First-principles data

r²SCAN gives Li substituting for Ag in Pd3AgZn (C2/m) (1 in 6) a density of states within about 0.4 eV of the Fermi level of 0.385 states/eV per atom.

PBEsol gives neutral Al on the P site (4-fold site) in lanthanum nickel aluminum phosphide (La2Ni4AlP3) (P-4m2) (supercell size: 30 atoms, reference: pure elements) a formation energy of 0.8 eV.

N12 gives the (11-20) face of ScInAl intermetallic (P-6m2) (t_film = 13.9 Å) a work function of 4.0 eV.

r²SCAN predicts that CrPdAu2 intermetallic (P4/mmm) has a lattice constant a of 4.020 Å and a lattice constant c of 4.006 Å.

PBEsol+U predicts that the (010) surface of NiV2O6 (Amm2) (5.3 Å film) (remark: doubtful: it includes the strain energy of another functional's geometry) has a surface energy of 0.5 J/m2.

LDA+U gives BaFe2P2O8 (R-3) a largest spin moment on one atom of 3.800 μB. Experiment gives it an ordered moment of 5 μB (for Fe, powder neutron diffraction).

LDA predicts that Ge replacing As (next to 3 Ir and 6 Zr) in zirconium iridium arsenide (ZrIrAs) (P31m) (site fraction 1/9) (remark: doubtful: it includes the strain energy of another functional's geometry) has a substitution energy of -0.1 eV.

PBEsol gives a neutral O-site vacancy (site 3 of 4) in MgCrP2O7 (C2) (supercell size: 33 atoms, reference: pure elements) a formation energy of 4.2 eV.

PBEsol predicts that Li replacing Zn in Mg5Ag2Zn intermetallic (Pbam) (site fraction 1/4) has a substitution energy of 0.0 eV.

r²SCAN predicts that In2Ga3PSb4 (R3m) has a lattice constant a of 4.366 Å, a lattice constant c of 53.74 Å, a density of 5.372 g/cm³, a mean distance to the nearest neighbour of 2.624 Å and a shortest distance between two atoms of 2.366 Å.

PBEsol gives Y replacing Sc (next to 1 As, 3 P and 2 S) in Sc6As2P3S (P-1) (site fraction 1/18) a density of states within about 0.4 eV of the Fermi level of 0.209 states/eV per atom.

HSE06 gives a neutral Gd-site vacancy (site 2 of 2) in gadolinium zinc oxide (Gd2ZnO4) (C2/m) (simulation box of 28 atoms) (remark: doubtful: the result may owe much to the strain of another method's geometry) a calculated widest gap near the Fermi level of 3.331 eV and a calculated gap between filled and empty levels of 0.338 eV.

LDA gives Co replacing Ti (12-fold site) in titanium telluride (Ti5Te4) (I4/m) (20% Co substitution) a density of states within about 0.4 eV of the Fermi level of 0.832 states/eV per atom, a spin polarisation near the Fermi level of -10.50 %, a net spin moment of the cell of 0.719 μB and a largest spin moment on one atom of 0.733 μB.

HSE06 predicts that Fr2RbNbTe4 (I-42m) has a formation energy of -0.9 eV/atom.

r²SCAN+rVV10 gives the (001) face of indium niobium oxide (InNbO4) (C2/m) (t_film = 13.3 Å) a calculated smallest direct gap of 3.782 eV.

PET-OMat-S (machine-learned potential) gives vanadium antimonide (V5Sb4) (I4/m) a formation energy of -0.1 eV/atom.

PBEsol predicts that zirconium nickel germanide (ZrNiGe) (P63mc) has a density of states within about 0.2 eV of the Fermi level of 0.268 states/eV per atom.

PBEsol gives Ti replacing Al (site 2 of 2) in D022 VAl3 (site fraction 1/27) a substitution energy of 0.7 eV.

PBE0 gives a neutral H interstitial in SrRhO6At (P312) (27-atom cell) a calculated gap between filled and empty levels of 1.962 eV, a net spin moment of the cell of 1 μB and a largest spin moment on one atom of 0.357 μB.

LDA predicts that tantalum tungsten carbide (Ta3WC3) (R3m) has a density of states within about 0.4 eV of the Fermi level of 0.401 states/eV per atom.

LDA gives the (010) surface of GaAl2PSb2 (Cm) (4.2 Å film) an electron affinity of 3.7 eV.

PBEsol+D3(BJ) predicts that a CsCaSbCl6(11-20) slab (P312) (t_film = 3.5 Å) has an ionization energy of 6.5 eV.

LDA predicts that a neutral Cl-site vacancy (site 2 of 2) in potassium thallium chloride (K2TlCl3) (Immm) (simulation box of 30 atoms) has a net spin moment of the cell of 1 μB and a largest spin moment on one atom of 0.385 μB.

HSE06 predicts that Ca5Pt2 intermetallic (C2/c) (remark: doubtful: it includes the strain energy of another functional's geometry) has a formation energy of -0.7 eV/atom.

r²SCAN predicts that the (11-20) face of lead oxide (Pb2O3) (R-3) (t_film = 5.8 Å) has an electron affinity of 4.3 eV.

r²SCAN gives a neutral H interstitial in BaMg4In8 (C2/m) (26-atom cell) a largest shift of a host atom of 0.159 Å.

DD-RSH-CAM predicts that Se replacing I (site 4 of 4) in cesium iron iodide (CsFeI4) (P21/c) (site fraction 1/16) (remark: not the ground state) has a calculated widest gap near the Fermi level of 2.328 eV, a calculated gap between filled and empty levels of 2.328 eV, a net spin moment of the cell of 19 μB and a largest spin moment on one atom of 4.285 μB.

rVV10 gives an ultrathin sheet of Pt2SSe3 (Pm) (1-layer-thick film) a formation energy of -0.2 eV/atom.

HSE06 gives Ag replacing Sr in strontium copper oxide (Sr2CuO3) (Immm) (site fraction 1/10) (remark: doubtful: it includes the strain energy of another functional's geometry) a substitution energy of 5.5 eV.

HSE06 predicts that Cd substituting for Ta (site 2 of 2) in 6R-TaS2 (R3m) (1 in 8) (remark: doubtful: it includes the strain energy of another functional's geometry) has a substitution energy of 4.2 eV.

PET-OMat-S (machine-learned potential) predicts that Co2Pd2Ni5 intermetallic (C2/m) has a formation energy of 0.0 eV/atom.

AM05 predicts that SrLa2Ag6 intermetallic (P6/mmm) (remark: doubtful: it includes the strain energy of another functional's geometry) has a formation energy of -0.2 eV/atom.